DFT results

SevenNet-0 (machine-learned potential) gives CuInF4 [Cmmm, No. 65] (remark: without LO-TO splitting) a highest optical phonon frequency at Γ of 403 1/cm.

PBEsol+D3(BJ) predicts that BaCaSn2O6 [P4/mmm, No. 123] (remark: doubtful) has a reciprocal of the direction-averaged inverse hole effective mass of 1.701 mₑ.

PW91 predicts that fluorite-type CoSi2 [Fm-3m, No. 225] has an electronic DOS in a window of about ±0.2 eV centered on the Fermi energy of 0.358 states/eV per atom, a ⟨vF⟩ of 7.266 10⁵ m/s, a GH of 65.24 GPa, a Hill-averaged Young's modulus of 173.4 GPa, an elastic stiffness coefficient c11 of 230.3 GPa and an elastic stiffness coefficient c12 of 138.6 GPa. As measured, it has a Young's modulus of 160 GPa, a C11 of 225 GPa (single crystal, 298 K, ultrasonic) and a C12 of 138 GPa (single crystal, 298 K, ultrasonic).

PBEsol predicts that Y5Pd2Bi [I4/mcm, No. 140] has a density of 7.100 g/cc, an avg. NN distance rNN of 2.998 Å, a unit-cell edge length a of 7.733 Å, a c lattice constant of 13.55 Å and a mean distance d_avg of the 9 nearest atoms from the Pd site of 2.969 Å.

PBEsol gives PbSiC2 [P3m1, No. 156] (-3% isotropic strain within the (0001) plane) an atomic volume of 13.2 Å^3/atom.

PBEsol gives CoNi7Al8 [Pmmm, No. 47] ((001) biaxial strain, ε∥ = +1%, ε⊥ = 0) an electronic DOS in a window of about ±0.4 eV centered on the Fermi energy of 0.485 states/eV per atom, a spin polarization near the Fermi level of -2.64 % and a largest atomic spin magnetic moment of 0.438 μB.

SevenNet-l3i5+D3(BJ) (machine-learned potential) gives tetradymite-type Sb2SeTe2 [R-3m, No. 166] ([11-20], [0001] shear strain component = +0.75%) a lowest zone-centre optic mode frequency (negative when imaginary) of 42.07 1/cm.

LAK gives Li2TaNbO6 [C2] a calculated energy band gap of 4.34 eV.

SCAN predicts that W2Mn3Si [P63/mmc, No. 194] (uniaxial strain ε = -3.6% along [0001]) has an electronic DOS in a window of about ±0.4 eV centered on the Fermi energy of 0.721 states/eV per atom, a spin polarization near the Fermi level of 37.13 % and a largest atomic spin magnetic moment of 1.657 μB.

PBEsol gives Ga3Y2Sb5 [Imm2] a formation energy of -0.23 eV atom⁻¹.

r²SCAN gives In4Ga3As7 [R3m, No. 160] (ordering with R3m symmetry, 14% of pairs unlike) (remark: doubtful: it includes the strain energy of another functional's geometry) an E_rel (reference: R3m ordering, 29% unlike pairs) of -0.667 meV per atom.

SevenNet-0 (machine-learned potential) predicts that Ca2TiSnO6 [I4/m, No. 87] has a formation energy of -2.69 eV atom⁻¹.

PBE gives CsCl-type CaPd [Pm-3m, No. 221] an electronic DOS in a window of about ±0.2 eV centered on the Fermi energy of 0.406 states/eV per atom, a directionally averaged bare plasma frequency of 4.677 eV and an orientationally averaged ρλ figure of merit of 16.82 10⁻¹⁶ Ω m².

PET-MAD-S 1.6 (machine-learned potential) gives InAlPSb [R3m, No. 160] a formation energy of -0.27 eV atom⁻¹.

MACE-MPA-0 (machine-learned potential) gives Nb3VC3Si [P3m1] a formation energy of -0.53 eV atom⁻¹.

r²SCAN predicts that AgCu2Sn [Amm2, No. 38] (+2% isotropic strain within the (100) plane) has an electronic DOS in a window of about ±0.2 eV centered on the Fermi energy of 0.245 states/eV per atom.

MACE-MPA-0 (machine-learned potential) predicts that Ba2FeTeO6 [P4/mmm, No. 123] (ordering with P4/mmm symmetry, 67% of pairs unlike) has a ΔE relative to the Fm-3m configuration of 55.19 meV per atom.

PBE predicts that PdAu [R-3m, No. 166] has a ⟨vF⟩ of 5.093 10⁵ m/s.

PBEsol predicts that Ag4In [P-6m2] (+1.2% biaxial strain in the (0001) plane) has a relative change in the (0001) interplanar spacing of -1.027 %.

LDA predicts that InAlHf2O6 [P4/mmm, No. 123] (same cell size and shape as LiAlHf2O6) has a calculated energy band gap of 0.00 eV.

PBE predicts that cristobalite-type BPO4 [I-4, No. 82] has an atomic volume of 11.0 Å^3/atom. As measured, BPO4 (I-4) has a volume of 10.38 Å³/atom (diffraction).

PBE gives lonsdaleite Ge (remark: without LO-TO splitting) a highest optical phonon frequency at Γ of 273 1/cm. Measurements on it find a highest zone-centre phonon of 299 cm⁻¹ (4-layer polytype, powder, Raman).

PBE gives MnRu3 [P4/mmm] (on the lattice of MnFe3) an electronic DOS in a window of about ±0.2 eV centered on the Fermi energy of 1.140 states/eV per atom, a ⟨vF⟩ of 3.488 10⁵ m/s, a spin polarization near the Fermi level of 15.86 % and a largest atomic spin magnetic moment of 1.840 μB.

PBEsol gives hexagonal WO3 [P6/mmm] a K0 of 187 GPa. Experiment gives WO3 (P21/c) a bulk modulus of 27 GPa.